{"compound": "Pb3SeTe2", "space_group": "Pmmn, No. 59", "system": "(010) slab, 6.4 Å thin film", "method": "hybrid DFT (HSE06)", "theoretical band gap [eV]": 1.7}
{"compound": "KRh2P2", "space_group": "I4/mmm, No. 139", "system": "(100) slab, 5.8 Å thin film", "method": "hybrid DFT (HSE06)", "theoretical band gap [eV]": 0.0}
{"compound": "WReS4", "space_group": "P-1", "method": "HSE06+D3(BJ)", "theoretical band gap [eV]": 0.4}
{"compound": "LaPtGe2", "space_group": "Cmcm, No. 63", "system": "(001) slab, 4.4 Å thin film", "method": "rev-vdW-DF2", "theoretical band gap [eV]": 0.0}
{"compound": "Ta2AuAl", "space_group": "I4/mmm, No. 139", "system": "(100) slab, 3.9 Å thin film", "method": "DFT (PBEsol)", "theoretical band gap [eV]": 0.0}
{"compound": "AcLaS4", "space_group": "Cm, No. 8", "system": "(010) slab, 10.3 Å thin film", "method": "SCAN", "theoretical band gap [eV]": 2.3}
{"compound": "Ti6Ta2Mo", "space_group": "P-3, No. 147", "method": "r²SCAN-L", "theoretical band gap [eV]": 0.0}
{"compound": "Nb2WS4Se2", "space_group": "Cm, No. 8", "system": "isolated sheet, 2 ML", "method": "HSE06+D3(BJ)", "theoretical band gap [eV]": 0.0}
{"compound": "BaAuIn2Si", "space_group": "I4mm, No. 107", "system": "(100) slab, 9.2 Å thin film", "method": "hybrid DFT (HSE06)", "theoretical band gap [eV]": 0.0}
{"compound": "FePtCu", "space_group": "Imm2", "method": "hybrid DFT (HSE06)", "theoretical band gap [eV]": 0.0}
{"compound": "BaMgAsH", "space_group": "P3m1", "method": "hybrid DFT (HSE06)", "theoretical band gap [eV]": 2.4}
{"compound": "BaGaGe", "space_group": "P-6m2, No. 187", "method": "r²SCAN+D3(BJ)", "theoretical band gap [eV]": 0.0}
{"compound": "KSr2RuO5", "space_group": "Immm, No. 71", "system": "(010) slab, 9.1 Å thin film", "method": "PBEsol+DMFT", "remark": "not the ground state", "theoretical band gap [eV]": 0.4}
{"compound": "Sc2GeTe", "space_group": "R3m, No. 160", "system": "(11-20) slab, 7.9 Å thin film", "method": "MS-B86bl", "theoretical band gap [eV]": 0.0}
{"compound": "BeOsSi", "space_group": "I4mm", "system": "(100) surface, 8.9 Å film", "method": "DFT (r2SCAN)", "theoretical band gap [eV]": 0.0}
{"compound": "Zr3TaTe8", "space_group": "R-3m", "system": "sheet, 2 layers", "method": "HSE06+D3(BJ)", "theoretical band gap [eV]": 0.0}
{"compound": "ZrNbVN", "space_group": "P4mm", "method": "DFT (PBEsol)", "theoretical band gap [eV]": 0.0}
{"compound": "WMo2S4Te2", "space_group": "Cm, No. 8", "method": "HSE06+D3", "theoretical band gap [eV]": 1.3}
{"compound": "Mg2CuInS4", "space_group": "I-42m, No. 121", "system": "(100) slab, 11.2 Å thin film", "method": "hybrid DFT (HSE06)", "theoretical band gap [eV]": 2.4}
{"compound": "Sc4Ru3Co", "space_group": "I4/mmm", "method": "r²SCAN+rVV10", "theoretical band gap [eV]": 0.0}
{"compound": "Sn2Ge3Se2Te3", "space_group": "R3m, No. 160", "method": "HISS", "theoretical band gap [eV]": 0.4}
{"compound": "BaCaIrGa", "space_group": "R3m, No. 160", "system": "(11-20) slab, 4.3 Å thin film", "method": "hybrid DFT (HSE06)", "theoretical band gap [eV]": 0.0}
{"compound": "In3N2P", "space_group": "Imm2, No. 44", "system": "(100) slab, 5.6 Å thin film", "method": "hybrid DFT (HSE06)", "theoretical band gap [eV]": 1.4}
{"compound": "Au2Ga5", "system": "(001)-cut slab, around 10 Å in thickness, indices relative to the ordered structure's axes, outermost Au exchanged for Ag", "method": "hybrid DFT (HSE06)", "theoretical band gap [eV]": 0.0}
{"compound": "LaNiCu2", "space_group": "P-1, No. 2", "method": "DFT (r2SCAN)", "theoretical band gap [eV]": 0.0}
{"compound": "In2SiS3", "space_group": "P-1, No. 2", "method": "HISS", "theoretical band gap [eV]": 2.2}
{"compound": "Sr2FeReO6", "space_group": "I4/m", "system": "(100) surface, 11.0 Å film", "method": "DFT (PBEsol)", "remark": "doubtful", "theoretical band gap [eV]": 0.0}
{"compound": "Mn3Fe4", "space_group": "C2/m", "method": "hybrid DFT (HSE06)", "theoretical band gap [eV]": 0.0}
{"compound": "CeRuSi3", "space_group": "I4mm", "system": "(100) surface, 8.3 Å film", "experiment": "bulk CeRuSi3 (I4mm): band gap 0 eV (a metal, no gap)", "method": "hybrid DFT (HSE06)", "theoretical band gap [eV]": 0.0}
{"compound": "RhPt8Al2", "space_group": "C2/m, No. 12", "system": "(001) slab, 5.9 Å thin film", "method": "DFT (r2SCAN)", "theoretical band gap [eV]": 0.0}
{"compound": "Rb2Hg4ScAlTe8", "space_group": "P222, No. 16", "method": "hybrid DFT (HSE06)", "theoretical band gap [eV]": 1.9}
{"compound": "CoNi2Te2", "space_group": "Ibam, No. 72", "method": "PBEsol+DMFT", "theoretical band gap [eV]": 0.0}